{"formula": "Au1 In1 Ni2", "sg": "P4/mmm, No. 123", "xc": "r²SCAN", "remark": "metallic, and in good metals electrons carry most of the heat", "PBEsol Wiedemann-Franz electronic thermal conductivity κ_el at 300 K [W/mK]": 66, "bulk modulus divided by modulus of rigidity": 2.51, "longitudinal wave velocity [km s⁻¹]": 4.50, "transverse sound velocity [km s⁻¹]": 2.30, "average speed of sound [km s⁻¹]": 2.57, "Debye temperature [K]": 315, "minimum lattice contribution to the thermal conductivity [W/mK]": 0.86}
{"formula": "Al1 Ca1 Cu4", "sg": "Cmmm, No. 65", "xc": "r²SCAN", "remark": "metallic, and in good metals electrons carry most of the heat", "electronic thermal conductivity κ_e at 300 K estimated using the Wiedemann-Franz law [W/mK]": 87, "bulk modulus divided by modulus of rigidity": 2.20, "longitudinal wave velocity [km s⁻¹]": 5.20, "transverse sound velocity [km s⁻¹]": 2.77, "average speed of sound [km s⁻¹]": 3.09, "Debye temperature [K]": 370, "minimum lattice contribution to the thermal conductivity [W/mK]": 0.97}
{"formula": "Cu2 La2 Sn1", "sg": "Cmmm, No. 65", "xc": "r²SCAN", "remark": "metallic, and in good metals electrons carry most of the heat", "PBEsol Wiedemann-Franz electronic thermal conductivity κ_el at 300 K [W/mK]": 10, "bulk modulus divided by modulus of rigidity": 2.80, "longitudinal wave velocity [km s⁻¹]": 3.63, "transverse sound velocity [km s⁻¹]": 1.79, "average speed of sound [km s⁻¹]": 2.01, "Debye temperature [K]": 206, "minimum lattice contribution to the thermal conductivity [W/mK]": 0.48}
{"formula": "ordered Hf₀.₇₅Zr₀.₂₅C", "sg": "Pm-3m, No. 221", "xc": "r²SCAN", "remark": "metallic, and in good metals electrons carry most of the heat", "electronic thermal conductivity κ_e at 300 K estimated using the Wiedemann-Franz law [W/mK]": 46, "bulk modulus divided by modulus of rigidity": 1.28, "longitudinal wave velocity [km s⁻¹]": 6.67, "transverse sound velocity [km s⁻¹]": 4.13, "average speed of sound [km s⁻¹]": 4.55, "Debye temperature [K]": 582, "minimum lattice contribution to the thermal conductivity [W/mK]": 1.5}
{"formula": "Mg3Pd", "sg": "P63cm", "xc": "r²SCAN", "remark": "metallic, and in good metals electrons carry most of the heat", "electronic thermal conductivity κ_e at 300 K estimated using the Wiedemann-Franz law [W/mK]": 55, "bulk modulus divided by modulus of rigidity": 3.07, "longitudinal wave velocity [km s⁻¹]": 4.85, "transverse sound velocity [km s⁻¹]": 2.31, "average speed of sound [km s⁻¹]": 2.60, "Debye temperature [K]": 289, "minimum lattice contribution to the thermal conductivity [W/mK]": 0.74}
{"formula": "Ag1 Ba1 Zn2", "sg": "R-3m, No. 166", "xc": "r²SCAN", "remark": "metallic, and in good metals electrons carry most of the heat", "electronic thermal conductivity κ_e at 300 K estimated using the Wiedemann-Franz law [W/mK]": 17, "bulk modulus divided by modulus of rigidity": 3.89, "longitudinal wave velocity [km s⁻¹]": 3.09, "transverse sound velocity [km s⁻¹]": 1.35, "average speed of sound [km s⁻¹]": 1.53, "Debye temperature [K]": 154, "minimum lattice contribution to the thermal conductivity [W/mK]": 0.37}
{"formula": "C2 Sn1 V3", "sg": "P6₃/mmc, No. 194", "xc": "r²SCAN", "remark": "metallic, and in good metals electrons carry most of the heat", "electronic thermal conductivity κ_e at 300 K estimated using the Wiedemann-Franz law [W/mK]": 18, "bulk modulus divided by modulus of rigidity": 1.87, "longitudinal wave velocity [km s⁻¹]": 6.88, "transverse sound velocity [km s⁻¹]": 3.84, "average speed of sound [km s⁻¹]": 4.28, "Debye temperature [K]": 558, "minimum lattice contribution to the thermal conductivity [W/mK]": 1.6}
{"formula": "Ba1 Ge3 Pd1", "sg": "I4mm, No. 107", "xc": "r²SCAN", "remark": "metallic, and in good metals electrons carry most of the heat", "electronic thermal conductivity κ_e at 300 K estimated using the Wiedemann-Franz law [W/mK]": 33, "bulk modulus divided by modulus of rigidity": 1.98, "longitudinal wave velocity [km s⁻¹]": 4.21, "transverse sound velocity [km s⁻¹]": 2.32, "average speed of sound [km s⁻¹]": 2.58, "Debye temperature [K]": 275, "minimum lattice contribution to the thermal conductivity [W/mK]": 0.63}
{"formula": "N2 Y1 Zr1", "sg": "R-3m, No. 166", "xc": "r²SCAN", "remark": "metallic, and in good metals electrons carry most of the heat", "electronic thermal conductivity κ_e at 300 K estimated using the Wiedemann-Franz law [W/mK]": 53, "bulk modulus divided by modulus of rigidity": 1.38, "longitudinal wave velocity [km s⁻¹]": 8.04, "transverse sound velocity [km s⁻¹]": 4.88, "average speed of sound [km s⁻¹]": 5.39, "Debye temperature [K]": 680, "minimum lattice contribution to the thermal conductivity [W/mK]": 1.8}
{"formula": "Nb5Se4", "sg": "I4/m", "xc": "r²SCAN", "remark": "metallic, and in good metals electrons carry most of the heat", "PBEsol Wiedemann-Franz electronic thermal conductivity κ_el at 300 K [W/mK]": 9.2, "bulk modulus divided by modulus of rigidity": 2.24, "longitudinal wave velocity [km s⁻¹]": 5.07, "transverse sound velocity [km s⁻¹]": 2.68, "average speed of sound [km s⁻¹]": 2.99, "Debye temperature [K]": 334, "minimum lattice contribution to the thermal conductivity [W/mK]": 0.82, "measured": "Debye temperature 298 K (polycrystal, calorimetric, low-temperature heat capacity)"}
{"formula": "Ge1 Lu1 Ti1", "sg": "P4/nmm, No. 129", "xc": "r²SCAN", "remark": "metallic, and in good metals electrons carry most of the heat", "electronic thermal conductivity κ_e at 300 K estimated using the Wiedemann-Franz law [W/mK]": 17, "bulk modulus divided by modulus of rigidity": 1.55, "longitudinal wave velocity [km s⁻¹]": 4.74, "transverse sound velocity [km s⁻¹]": 2.79, "average speed of sound [km s⁻¹]": 3.09, "Debye temperature [K]": 340, "minimum lattice contribution to the thermal conductivity [W/mK]": 0.78}
{"formula": "Mo3 Si4", "sg": "I4/mmm, No. 139", "xc": "r²SCAN", "remark": "metallic, and in good metals electrons carry most of the heat", "electronic thermal conductivity κ_e at 300 K estimated using the Wiedemann-Franz law [W/mK]": 20, "bulk modulus divided by modulus of rigidity": 1.29, "longitudinal wave velocity [km s⁻¹]": 8.16, "transverse sound velocity [km s⁻¹]": 5.04, "average speed of sound [km s⁻¹]": 5.56, "Debye temperature [K]": 692, "minimum lattice contribution to the thermal conductivity [W/mK]": 1.8}
{"formula": "Zr6N", "sg": "P-31m", "xc": "r²SCAN", "remark": "metallic, and in good metals electrons carry most of the heat", "electronic thermal conductivity κ_e at 300 K estimated using the Wiedemann-Franz law [W/mK]": 8.1, "bulk modulus divided by modulus of rigidity": 1.97, "longitudinal wave velocity [km s⁻¹]": 5.40, "transverse sound velocity [km s⁻¹]": 2.97, "average speed of sound [km s⁻¹]": 3.31, "Debye temperature [K]": 359, "minimum lattice contribution to the thermal conductivity [W/mK]": 0.84}
{"formula": "Al5 Mn2 Sc1", "sg": "I4/mmm, No. 139", "xc": "r²SCAN", "remark": "metallic, and in good metals electrons carry most of the heat", "PBEsol Wiedemann-Franz electronic thermal conductivity κ_el at 300 K [W/mK]": 33, "bulk modulus divided by modulus of rigidity": 1.03, "longitudinal wave velocity [km s⁻¹]": 7.10, "transverse sound velocity [km s⁻¹]": 4.62, "average speed of sound [km s⁻¹]": 5.06, "Debye temperature [K]": 605, "minimum lattice contribution to the thermal conductivity [W/mK]": 1.5}
{"formula": "Zr6GaBi2", "sg": "P-62m", "xc": "r²SCAN", "remark": "metallic, and in good metals electrons carry most of the heat", "electronic thermal conductivity κ_e at 300 K estimated using the Wiedemann-Franz law [W/mK]": 13, "bulk modulus divided by modulus of rigidity": 1.99, "longitudinal wave velocity [km s⁻¹]": 4.63, "transverse sound velocity [km s⁻¹]": 2.54, "average speed of sound [km s⁻¹]": 2.83, "Debye temperature [K]": 297, "minimum lattice contribution to the thermal conductivity [W/mK]": 0.67}
{"formula": "AuInSn", "sg": "F-43m", "xc": "r²SCAN", "remark": "metallic, and in good metals electrons carry most of the heat", "electronic thermal conductivity κ_e at 300 K estimated using the Wiedemann-Franz law [W/mK]": 60, "bulk modulus divided by modulus of rigidity": 4.16, "longitudinal wave velocity [km s⁻¹]": 3.14, "transverse sound velocity [km s⁻¹]": 1.34, "average speed of sound [km s⁻¹]": 1.51, "Debye temperature [K]": 155, "minimum lattice contribution to the thermal conductivity [W/mK]": 0.39}
{"formula": "O2 Zr5", "sg": "C2/c, No. 15", "xc": "r²SCAN", "remark": "metallic, and in good metals electrons carry most of the heat", "electronic thermal conductivity κ_e at 300 K estimated using the Wiedemann-Franz law [W/mK]": 9.2, "bulk modulus divided by modulus of rigidity": 1.92, "longitudinal wave velocity [km s⁻¹]": 6.14, "transverse sound velocity [km s⁻¹]": 3.41, "average speed of sound [km s⁻¹]": 3.80, "Debye temperature [K]": 439, "minimum lattice contribution to the thermal conductivity [W/mK]": 1.1}
{"formula": "Ti6Ge5", "sg": "Ibam", "xc": "r²SCAN", "remark": "metallic, and in good metals electrons carry most of the heat", "electronic thermal conductivity κ_e at 300 K estimated using the Wiedemann-Franz law [W/mK]": 4.2, "bulk modulus divided by modulus of rigidity": 1.50, "longitudinal wave velocity [km s⁻¹]": 6.51, "transverse sound velocity [km s⁻¹]": 3.87, "average speed of sound [km s⁻¹]": 4.29, "Debye temperature [K]": 508, "minimum lattice contribution to the thermal conductivity [W/mK]": 1.3}
{"formula": "C2 V3 Zn1", "sg": "P6₃/mmc, No. 194", "xc": "r²SCAN", "remark": "metallic, and in good metals electrons carry most of the heat", "electronic thermal conductivity κ_e at 300 K estimated using the Wiedemann-Franz law [W/mK]": 19, "bulk modulus divided by modulus of rigidity": 1.44, "longitudinal wave velocity [km s⁻¹]": 7.81, "transverse sound velocity [km s⁻¹]": 4.69, "average speed of sound [km s⁻¹]": 5.19, "Debye temperature [K]": 697, "minimum lattice contribution to the thermal conductivity [W/mK]": 1.9}
{"formula": "Ga1 In1 Rh4 Sc2", "sg": "P4/mmm, No. 123", "xc": "r²SCAN", "remark": "metallic, and in good metals electrons carry most of the heat", "electronic thermal conductivity κ_e at 300 K estimated using the Wiedemann-Franz law [W/mK]": 80, "bulk modulus divided by modulus of rigidity": 2.04, "longitudinal wave velocity [km s⁻¹]": 5.59, "transverse sound velocity [km s⁻¹]": 3.04, "average speed of sound [km s⁻¹]": 3.40, "Debye temperature [K]": 405, "minimum lattice contribution to the thermal conductivity [W/mK]": 1.0}
{"formula": "PdAg3", "sg": "I4/mmm", "xc": "r²SCAN", "remark": "metallic, and in good metals electrons carry most of the heat", "electronic thermal conductivity κ_e at 300 K estimated using the Wiedemann-Franz law [W/mK]": 430, "bulk modulus divided by modulus of rigidity": 3.39, "longitudinal wave velocity [km s⁻¹]": 3.96, "transverse sound velocity [km s⁻¹]": 1.82, "average speed of sound [km s⁻¹]": 2.05, "Debye temperature [K]": 240, "minimum lattice contribution to the thermal conductivity [W/mK]": 0.65}
{"formula": "Ga2 N1 Sc6", "sg": "Fm-3m, No. 225", "xc": "r²SCAN", "remark": "metallic, and in good metals electrons carry most of the heat", "electronic thermal conductivity κ_e at 300 K estimated using the Wiedemann-Franz law [W/mK]": 9.8, "bulk modulus divided by modulus of rigidity": 1.80, "longitudinal wave velocity [km s⁻¹]": 5.98, "transverse sound velocity [km s⁻¹]": 3.38, "average speed of sound [km s⁻¹]": 3.76, "Debye temperature [K]": 421, "minimum lattice contribution to the thermal conductivity [W/mK]": 1.0}
{"formula": "YRhGe", "sg": "Pnma", "xc": "r²SCAN", "remark": "metallic, and in good metals electrons carry most of the heat", "electronic thermal conductivity κ_e at 300 K estimated using the Wiedemann-Franz law [W/mK]": 15, "longitudinal wave velocity [km s⁻¹]": 5.15, "transverse sound velocity [km s⁻¹]": 2.78, "average speed of sound [km s⁻¹]": 3.10, "Debye temperature [K]": 348, "minimum lattice contribution to the thermal conductivity [W/mK]": 0.85}
{"formula": "TaNb5", "sg": "Cmmm", "xc": "r²SCAN", "remark": "metallic, and in good metals electrons carry most of the heat", "electronic thermal conductivity κ_e at 300 K estimated using the Wiedemann-Franz law [W/mK]": 32, "bulk modulus divided by modulus of rigidity": 5.57, "longitudinal wave velocity [km s⁻¹]": 4.74, "transverse sound velocity [km s⁻¹]": 1.80, "average speed of sound [km s⁻¹]": 2.05, "Debye temperature [K]": 232, "minimum lattice contribution to the thermal conductivity [W/mK]": 0.68}